Calculated properties

| formula | space group | system | experiment | functional | result |
|---|---|---|---|---|---|
| calcite-type GaBO3 | R-3c | +2% biaxial strain in the (10-10) plane | unstrained GaBO3 (R-3c): a = 4.566, c = 14.176 Å (100 K, diffraction) | r²SCAN | unit-cell parameter c 14.48 angstrom; calculated density 4.845 g/cc; mean nearest-neighbour distance 1.501 angstrom; shortest Ga–neighbor distance in the first coordination shell 1.989 angstrom; distance from gallium to the furthest atom in its first coordination sphere 2.046 angstrom; strain perpendicular to the (10-10) plane -1.168 % |
| BiSbSe₃ | - | ultrathin sheet | - | HSE06@PBE | calculated VBM–CBM gap 0.99 eV |